Computed values

Calculations on orthorhombic AuBiCl4 (space group Cmmm, No. 65) with r2SCAN+D3(BJ) yield a V/N of 29 A^3/atom. Calculations on monoclinic InGaAl2O6 (space group Cm, No. 8) with PBE+D3(BJ) yield a V/N of 11 A^3/atom. With vdW-DF-cx, we obtain for MoP (space group P63/mmc) a V/N of 17 A^3/atom. As measured, MoP (P-6m2) has a volume of 14.35 Å³/atom (diffraction). Calculations on tetragonal Li2TaSbO6 (space group P4/m, No. 83) with SevenNet-l3i5 (machine-learned potential) yield a V/N of 12 A^3/atom. Calculations on tetragonal BeZn4Te5 (space group I-4m2, No. 119) with DFT (PBE) yield a V/N of 28 A^3/atom. With PET-OMat-S (machine-learned potential), we obtain for rhombohedral ScZnAlO4 (space group R3m, No. 160) ((0001) biaxial strain, ε = +1.5%) a V/N of 11 A^3/atom. With DFT (PBEsol), we obtain for TiN (titanium(III) nitride) a V/N of 9 A^3/atom. In the lab, it shows a volume of 9.51 Å³/atom (diffraction). With DFT (PBEsol), we obtain for orthorhombic ordered Ta0.5Nb0.5C (space group Pmm2, No. 25) a V/N of 11 A^3/atom. Calculations on alpha-elemental tin (space group Fd-3m, No. 227) with SCAN yield a V/N of 35 A^3/atom. Experiment gives Sn (Fd-3m) a volume of 34.19 Å³/atom (diffraction). With r2SCAN meta-GGA, we obtain for cubic Ba2ZrSnO6 (space group Fm-3m, No. 225) a V/N of 14 A^3/atom. With PBE+D3(BJ), we obtain for hexagonal AlB2P3 (space group P-6m2, No. 187) a V/N of 15 A^3/atom. Calculations on 2H-WS2 (space group P63/mmc) with r2SCAN+rVV10 yield a V/N of 18 A^3/atom. Experimentally, WS2 (P63/mmc) has a volume of 17.68 Å³/atom (diffraction).